ZnSe (P63mc); GGA-PBE; mean atomic volume 23.6 Å3/atom [lab value: ZnSe (F-43m): volume = 22.55 Å³/atom (diffraction)]
trigonal NbHf₅N₆ (No. 164); r²SCAN; mean atomic volume 11.4 Å3/atom